Calculated properties

| formula | space group | system | theory | calculated Eg [eV] | observed |
|---|---|---|---|---|---|
| W3MoS8 | - | 2D sheet | LAK | 1.75 | - |
| Ba2OI2 | Ibam | - | HSE06@PBE | 4.30 | - |
| In6TeS5 | - | 2D sheet, +1.5% uniaxial strain along the shortest lattice vector | PBEsol | 1.75 | - |
| TiZrSe3Te | - | 2D sheet | PBEsol | 0.00 | - |
| GeSe | - | 2D sheet | PBEsol | 0.88 | - |
| trigonal ZnMgO2 | P3m1 | (0001) plane strained biaxially by +1% | GLLB-SC | 3.85 | Mg0.5Zn0.5O (alloy): band gap 4.5 eV (film, metastable solid solution) |
| monoclinic SnGeSi8C10 | Pm | +1.8% [001]/[010] shear strain | PBEsol | 0.91 | - |
| 3C-SiC | - | (001) plane strained biaxially by +1% | PBE | 1.19 | unstrained SiC (F-43m): band gap 2.3 eV |
| rhombohedral TiLi8O6 | R-3 | - | HSE06 | 5.10 | - |
| rhombohedral Ga3InO6 | R3 | (0001) plane strained biaxially by -2.4% | PBEsol+D3(BJ) | 2.29 | In0.5Ga1.5O3 (alloy, monoclinic beta-Ga2O3 type (dominant), C2/m): band gap 4.55 eV (film) |
| tetragonal Ca2H2ClBr | P4mm | (001) plane strained biaxially by -3% | PBE+D2 | 3.88 | - |
| orthorhombic PtK2SeS | Pmmm | (001) plane strained biaxially by -1.6% | RPBE | 1.09 | - |
| Pt3NiGeSi3 | Pm | at 4 GPa | PBEsol | 0.00 | - |
| triclinic Ga3AlLi4O8 | P1 | under biaxial strain of +2.4% in the (001) plane, other dimensions fixed | HSE06@PBE | 5.29 | - |
| chalcopyrite GaInP2 | I-42d | (001) plane strained biaxially by +1.5% | PBEsol+D3 | 0.94 | GaInP2 (phase not stated): band gap 1.83 eV (p-type layer in tandem cell) |
| trigonal Ge7Si5 | P3m1 | under biaxial strain of +3% in the (10-10) plane, other dimensions fixed | LDA | 0.00 | - |